When YPd5Al2 (I4/mmm) is calculated with WC, the computed electronic band gap is 0.00 eV.
When orthorhombic Cs3RbIr2Cl2Br10 (#25) is calculated with DFT-LDA (remark: doubtful: the smearing may have much effect on the result), the DOS spin polarization near EF is -7.81 % and the maximum local spin moment is 0.246 μB.
We ran HSE on monoclinic La3AsS3 (#11) (+1.6% uniaxial strain along [001]) and found that its first-shell La bond distance (max.) is 3.195 Å and its avg. transverse strain εT is -0.425 %.
When Ga2Al2PSb3 (P1) (P1 order with 50% unlike pairs) is calculated with GGA-PBEsol, the energy relative to the C2 ordering is 0.000 meV/atom.
We ran rev-vdW-DF2 on monoclinic Mo2ReS4Se2 (#8) (-1.5% biaxial strain in the (001) plane) and found that its computed electronic band gap is 0.00 eV.
We ran HSE on orthorhombic MnNi3Se2S2 (#35) (remark: doubtful: it includes the strain energy of another functional's geometry) and found that its heat of formation is -0.18 eV per atom.
We ran PET-MAD-S 1.6 (machine-learned potential) on triclinic InGa3Al2As2Sb4 (#1) (P1 order with 43% unlike pairs) and found that its V/N is 27.8 Å3/atom.
We ran SevenNet-0 (machine-learned potential) on rhombohedral GdNi4Ga2Al (#166) and found that its elastic modulus C44 is 22.87 GPa, its Voigt-Reuss-Hill Poisson ratio ν_VRH is 0.396, its longitudinal sound speed in the polycrystalline material is 4.206 km s⁻¹, its speed of sound (shear waves, polycrystal) is 1.745 km s⁻¹ and its θD^el is 240.3 K.
We ran CHGNet 0.3.0+D3(BJ) (machine-learned potential) on monoclinic C10H2I2O2S2 (#14) and found that its minimum optical phonon frequency ω_min at the Γ point (imaginary modes negative) is -74.28 cm-1.
We ran PBEsol+SOC on rhombohedral RbIn2TiCl6 (#146) and found that its average DOS within approximately ±0.2 eV of the Fermi level is 0.666 states/eV per atom, its maximum local spin moment is 0.872 μB and its magnitude of the largest atomic orbital magnetic moment is 0.055 μB.
We ran BEEF-vdW on hexagonal FePtAl (#194) and found that its total magnetic moment per atom is 0.91 μ_B/atom.
When hexagonal CoPtNi6 (#187) is calculated with GGA-PBEsol (remark: without LO-TO splitting), the maximum zone-center phonon frequency (no LO-TO splitting) is 295 cm-1.
We ran PET-OMat-S (machine-learned potential) on tetragonal CaPtPdGe2 (#119) and found that its heat of formation is -0.73 eV per atom.
When Ru3Ir2Cu2 (R-3m) is calculated with GGA-PBEsol, the heat of formation is 0.14 eV per atom.
We ran GGA-PBEsol on MnTe (F-43m) (remark: not the ground state) and found that its average DOS within approximately ±0.2 eV of the Fermi level is 0.616 states/eV per atom, its average band velocity magnitude at EF is 2.131 10⁵ m/s, its DOS spin polarization near EF is -55.92 %, its G_VRH is 10.13 GPa, its isotropic Young's modulus in the Voigt–Reuss–Hill (VRH) scheme is 27.52 GPa and its elastic modulus C11 is 40.93 GPa. Experiment gives MnTe (F-43m) a Young's modulus of 34 GPa (film, nanoindentation on the) and a C11 of 50 GPa (film, Brillouin light scattering).
We ran HSE on tetragonal Ga8N7Sb (#121) (remark: doubtful) and found that its computed minimum direct energy gap is 0.369 eV.
We ran PET-MAD-S 1.6 (machine-learned potential) on monoclinic Ga3B2As4Sb (#8) and found that its V/N is 19.7 Å3/atom.
We ran SevenNet-0 (machine-learned potential) on tetragonal Mg3PtAg2 (#123) and found that its heat of formation is -0.45 eV per atom.
When RuIn3 (P42/mnm) (-0.75% biaxial strain in the (110) plane) is calculated with GGA-PBEsol (remark: doubtful: the gap is so narrow that the bands may be crossed or inverted), the computed electronic band gap is 0.13 eV.
We ran WC on Zn3PbTe4 (P-43m) and found that its heat of formation is -0.15 eV per atom.
We ran r²SCAN on tetragonal Rb2NaLaF6 (#87) and found that its heat of formation is -3.50 eV per atom.
When orthorhombic BaCuPb2 (#63) (on the lattice of BaCuSn2) is calculated with DFT-LDA, the average DOS within approximately ±0.2 eV of the Fermi level is 0.447 states/eV per atom.
We ran r²SCAN on thortveitite-type dimanganese diphosphate and found that its heat of formation is -2.40 eV per atom.
We ran r²SCAN on CdGeS2 (P4/mmm) and found that its compression modulus is 76 GPa.
When cubic Rb2LiAsF6 (#225) (-3.6% uniaxial strain along [001]) is calculated with GGA-PBEsol, the me* is 1.36 m0.
When orthorhombic Ir3Fe3Ni (#63) is calculated with MACE-MPA-0 (machine-learned potential), the V/N is 13.0 Å3/atom.
When trigonal ZrCo2Sb2 (#164) (at 6 GPa) is calculated with AM05, the average DOS within approximately ±0.2 eV of the Fermi level is 0.778 states/eV per atom.
When orthorhombic NiCu3Al4 (#65) is calculated with MACE-MPA-0 (machine-learned potential) (remark: doubtful: it relaxed to a cell whose proportions differ from the given one's by over 8%), the compression modulus is 128 GPa.
When orthorhombic Cu2PbS2Te (#44) is calculated with mBEEF, the computed electronic band gap is 0.00 eV.
When triclinic TiVMn2S8 (#2) is calculated with r2SCAN+rVV10, the total magnetic moment per atom is 0.58 μ_B/atom.
We ran GGA-PBEsol on cubic WCu7 (#225) (on the lattice of WRh7) and found that its compression modulus is 86 GPa.
We ran DFT-LDA on MgHg2S3 (Cc) and found that its directionally averaged hole effective mass (harmonic mean) is 0.255 m0.